First-principles data

With DFT-PBEsol, we obtain for Sr₆ZnAl (Cmmm) a volume of 40 Å³/atom.

Calculations on KAgHgS₂ (C2/m) ((010)-plane biaxial strain: -1.5%) with evGW@r²SCAN yield a calculated smallest direct gap of 1.210 eV.

Calculations on Pb₄GaTaO₈ (Cmmm) (same cell size and shape as Ba₄GaTaO₈) with DFT (r2SCAN) (remark: doubtful) yield a directional harmonic mean hole mass ⟨1/mh*⟩⁻¹ of 0.573 mₑ.

Calculations on TaTiSi (P4/nmm) with DFT (LDA) yield a calculated Eg of 0.0 eV.

With DFT-PBEsol, we obtain for CoNiAg₂ (P6̄m2) (remark: doubtful: two programs disagree under PBEsol) an electronic density of states near the Fermi level (within about 0.2 eV) of 1.075 states/eV per atom and a highest spin moment of any atom of 1.807 μ_B.

With hybrid DFT (HSE06), we obtain for CaZrNb2O8 (I-4m2) (+1.5% shear strain between [110] and [001]) a mean NN distance of 1.897 Å, a shortest Zr–neighbor distance in the first coordination shell of 2.162 Å and a longest Zr–neighbour distance in the first coordination sphere of 2.404 Å.

With DFT (LDA), we obtain for Ba₃Cd₄Ge₂ (C2/m) (same cell size and shape as Ba₃Zn₄Ge₂) an electronic density of states near the Fermi level (within about 0.2 eV) of 0.574 states/eV per atom.

With DFT (r2SCAN), we obtain for La₂PdAuAg₄ (P1) a unit-cell parameter a of 5.396 Å, a lattice constant b of 5.397 Å, a unit-cell edge length c of 5.973 Å, a crystallographic density Dx of 9.774 g/cm3 and a mean NN distance of 2.896 Å.

Calculations on A15 Mo₃Ge with MACE-MPA-0 (machine-learned potential) yield a volume of 15 Å³/atom.

Calculations on Ta₆Te₃S (Amm2) (under 6 GPa pressure) with rev-vdW-DF2 yield a volume of 20 Å³/atom.

With DFT-PBEsol, we obtain for Na₂Cd₂PSb (R3m) a crystallographic density Dx of 4.821 g/cm3, a mean NN distance of 2.787 Å, a unit-cell parameter a of 4.698 Å, a unit-cell edge length c of 22.90 Å and an average Na-site bond length (10 nearest neighbors) of 3.143 Å.

Calculations on Mg6TiO8 (Fm-3m) with DFT (r2SCAN) yield a calculated smallest direct gap of 4.196 eV.

Calculations on Cu₃ScAl₂Se₆ (C2) with r²SCAN+D3(BJ) yield a volume of 22 Å³/atom.

Calculations on Sr₃Bi₂Se₄Te₂ (R3̄m) with SevenNet-l3i5+D3(BJ) (machine-learned potential) yield an elastic stiffness c44 of 28.10 GPa and a polycrystalline Poisson's ratio ν (Hill average) of 0.297.

With DFT-PBEsol, we obtain for monoclinic MnGeO₃ (FM spin arrangement) a highest spin moment of any atom of 4.451 μ_B. Experiment gives MnGeO3 (C2/c) an ordered moment of 4.29 μB (for Mn, 4 K, neutron powder diffraction).

Calculations on CaInI₃ (P2₁/m) with DFT (r2SCAN) yield a calculated smallest direct gap of 3.208 eV.

Calculations on Ti₂P₂O₉ (P2₁/c) with hybrid DFT (HSE06) yield a calculated Eg of 4.8 eV.

With vdW-DF2, we obtain for Hf₄Se₅S₃ (Pm) a K0 of 29 GPa.

Calculations on InFeB₂O₆ (R3̄) (parallel spins) with hybrid DFT (HSE06) yield a highest spin moment of any atom of 4.286 μ_B.

Calculations on PbGeTeO₆ (P6̄c2) with DFT-PBEsol yield a me* of 0.40 mₑ.

Calculations on rhombohedral Gd₆UO₁₂ with r²SCANh yield a calculated Eg of 2.8 eV.

Calculations on CoRh₃Bi₄P₄ (P1) ((100)-plane biaxial strain: -2%) with DFT-PBEsol yield a volume of 18 Å³/atom.

With r²SCAN+D3(BJ), we obtain for C₅H₆N₂O₅ (P1̄) (remark: doubtful) a me* of 6.05 mₑ.

With DFT (LDA), we obtain for SnGeO3 (P21/m) (remark: doubtful: it includes the strain energy of another functional's geometry) a formation energy of -1.6 eV per atom.

With DFT-PBEsol, we obtain for 36H-SiC (sheared by +4.5% between the [0001] and [112̄0] axes) a calculated smallest direct gap of 2.683 eV. Measurements on unstrained SiC (3C, F-43m) find a smallest direct gap of 6.0 eV (298 K).

With DFT (LDA), we obtain for Ni₅Cu (P6̄m2) an electronic density of states near the Fermi level (within about 0.2 eV) of 1.648 states/eV per atom, a spin polarization near EF of -75.84 %, a highest spin moment of any atom of 0.618 μ_B, an E_MCA (positive: easy axis, negative: easy plane) of -0.019 meV/atom, a magnetocrystalline anisotropy energy density (positive for an easy axis) of -0.295 MJ/m³ and a M_orb for the most magnetic atomic species of 0.041 μ_B.

Calculations on C₁₂H₁₂N₂Te₂ (P1̄) ([001] axis strained by +3%, remaining dimensions unchanged) with r²SCAN+D3(BJ) yield an energy relative to the unstrained structure of 0.503 meV/atom and a uniaxial tensile stress (negative in compression) of 0.483 GPa.

With PET-MAD-S 1.6+D3(BJ) (machine-learned potential), we obtain for Rb₂LiRhF₆ (Fm3̄m) a formation energy of -2.7 eV per atom.

Calculations on C6H8N10O10 (P-1) with optB88-vdW yield a calculated Eg of 2.5 eV.

Calculations on Co₂PdMn₄ (I4mm) with DFT (r2SCAN) (remark: not the ground state; doubtful) yield an electronic density of states near the Fermi level (within about 0.2 eV) of 0.771 states/eV per atom, a spin polarization near EF of -6.88 % and a highest spin moment of any atom of 3.170 μ_B.

With DFT-PBEsol, we obtain for MgMnCoPt (P4̄2m) a magnetic moment of 1.0 μ_B/atom.

Calculations on HgZnSSe (R3m) with DFT-PBEsol (remark: without LO-TO splitting) yield an ω_max(Γ) of 270 cm-1.